Simulation summary

Crystal & Symmetry & observed & Functional & Volume [Å³ per atom] \\
\hline
HfSnO4 & P2/c & - & DFT-r2SCAN & 12 \\
cubic As7B8Sb & F-43m & - & DFT-r2SCAN & 14 \\
orthorhombic Mg5O9Zn4 & Cmc21 & - & DFT-r2SCAN & 12 \\
monoclinic CsSc6Se8 & P2/m & - & DFT-r2SCAN & 26 \\
cubic AlFeNbRu & F-43m & - & DFT-r2SCAN & 14 \\
rhombohedral CsHf8N16Zr4 & R-3m & - & DFT-r2SCAN & 16 \\
Ca4Y2WO8F4 & P-1 & - & r2SCAN+rVV10 & 13 \\
MoTe2 & P-62c & MoTe2 (P63/mmc): volume = 24.96 Å³/atom (diffraction) & vdW-DF-cx & 26 \\
Ag2CuAsO4 & P1 & - & DFT-r2SCAN & 13 \\
Tl2Si2O7 & P41212 & - & DFT-r2SCAN & 12 \\
orthorhombic C2Mo2V & Cmcm & - & DFT-r2SCAN & 11 \\
hexagonal CaNi5Pt42 & P-6m2 & - & DFT-r2SCAN & 15 \\
tetragonal CoCu6Ni8 & I4/m & - & DFT-r2SCAN & 11 \\
triclinic Sn(AsO4)(OH)·H2O & P-1 & - & DFT-r2SCAN & 12 \\
KLaTeO5 & Pnma & - & DFT-r2SCAN & 18 \\
Zn4In6Se13 & I-43m & - & DFT-r2SCAN & 31 \\